According to r²SCAN, the (010) surface of alpha-Bi2Pd (film thickness 8.5 Å) has a calculated VBM–CBM gap of 0.00 eV. In experiments on bulk Bi2Pd (C2/m), the band gap is 0 eV (a metal, no gap).

At the LDA level, Sb substituting for Mg (site 3 of 3) in CdMg5Te6 (C2) (1 in 15) shows a substitution energy E_sub of 2.13 eV.

At the PBEsol level, the (010) surface of CoNiGeSi (Pmc21) (film thickness 11.7 Å) shows a density of electronic states g(E) within roughly 0.2 eV on either side of the Fermi level of 0.361 states/eV per atom.

At the PBE level, η-AuSn4 (Ccce) shows a lattice parameter along the a axis of 6.610 angstrom, a b lattice parameter of 11.98 angstrom, a lattice parameter c of 6.660 angstrom, a crystallographic density Dx of 8.464 g/cm3, an average nearest-neighbor distance of 2.913 angstrom and a closest atom–atom distance of 2.913 angstrom. When it is measured, a = 6.516 Å (298 K, Bond X-ray diffractometry, on the paper's own axes). When AuSn4 (η, PtSn4 type, Aea2) is measured, the density is 9.2 g/cm³.